First-principles data

Compound; Space group; System; lab value; Theory; Remark; Volume [Å³/atom]
trigonal Mo3 Se2 Te6 Zr1; P3m1; -; -; rev-vdW-DF2; -; 25.1
Ni4In; Imma; -; -; MACE-MPA-0 (machine-learned potential); -; 12.7
monoclinic As4 Ca1; P2_1/c; -; -; vdW-DF3-opt1; -; 26.8
Nb4Ru2NiAl9; P4mm; -; -; PET-OMat-S (machine-learned potential); -; 15.5
cubic perovskite BaNbO3; Pm-3m; -0.5% biaxial strain in the (111) plane; unstrained BaNbO3 (Pm-3m): volume 13.18 Å³/atom (diffraction); DFT (r2SCAN); -; 13.7
tetragonal As1 Bi1 Cd2 Cs2; P4mm; -; -; PET-OMAD-S (machine-learned potential); -; 33.7
YAP (yttrium monoaluminate); -; (100) in-plane biaxial strain of +2%; unstrained YAlO3 (P63/mmc): volume 12.34 Å³/atom (diffraction); PET-OMat-S (machine-learned potential); -; 10.7
tetragonal Al4 Fe5 Mn1; P4/mmm; -; -; DFT (LDA); doubtful; 10.9
tetragonal Cu1 Ga2 Te4 Tl1; I-42m; -; -; DFT (r2SCAN); -; 32.8
Fe5Ni6Si; C2/m; -; -; DFT-PBEsol; -; 10.7
monoclinic Hg1 O7 V2 Zn1; C2/m; ordering with C2 symmetry, 67% of pairs unlike; -; DFT (r2SCAN); -; 13.3
orthorhombic C1 Ge2 Si11; Imm2; (100) in-plane biaxial strain of +0.8%; -; DFT-PBEsol; -; 18.9